Calculated properties

Calculations on the scandium indium nitride ScInN2 (P4/mmm) (at 3 GPa) with r2SCAN+rVV10 yield a cell volume per atom of 11.9 Å³ per atom.

With r²SCAN, we obtain for zinc-blende SiGe (-0.5% biaxial strain in the (001) plane) a cell volume per atom of 21.2 Å³ per atom.

Experiment gives LiInS2 (Pna21) a volume of 22.43 Å³/atom (diffraction). Calculations on LiInS2 (Pmmm) with GGA-PBEsol yield a cell volume per atom of 24.1 Å³ per atom.

With GGA-PBE, we obtain for intermetallic CoNiAl2 (P4/mmm) a cell volume per atom of 11.9 Å³ per atom.

Experimentally, TiS (R-3m) has a volume of 14.86 Å³/atom (diffraction). Calculations on TiS (P-6m2) with PET-OMat-S (machine-learned potential) yield a cell volume per atom of 14.9 Å³ per atom.

With PBE+D3(BJ), we obtain for InPS2Te2 (C2) (-1% biaxial strain in the (001) plane) a cell volume per atom of 29.0 Å³ per atom.

Calculations on In8P3As5 (Pm) with GGA-PBEsol yield a cell volume per atom of 27.2 Å³ per atom.

With GGA-PBE, we obtain for AlB2P3 (P3m1) a cell volume per atom of 14.5 Å³ per atom.

Calculations on the magnesium cadmium sulfide MgCdS2 (R-3m) (at 4 GPa) with PBE+D3(BJ) yield a cell volume per atom of 17.7 Å³ per atom.

With SevenNet-l3i5 (machine-learned potential), we obtain for the scandium lutetium fluoride ScLuF6 (P2/m) a cell volume per atom of 13.2 Å³ per atom.

As measured, unstrained ZnSiO3 (C2/c) has a volume of 11.05 Å³/atom (diffraction). Calculations on ZnSiO3 (C2/m) (+3% uniaxial strain along [010]) with PET-MAD-S 1.6+D3(BJ) (machine-learned potential) yield a cell volume per atom of 9.5 Å³ per atom.

With SCAN, we obtain for the niobium tungsten molybdenum silicide NbW2MoSi8 (Cmmm) a cell volume per atom of 13.6 Å³ per atom.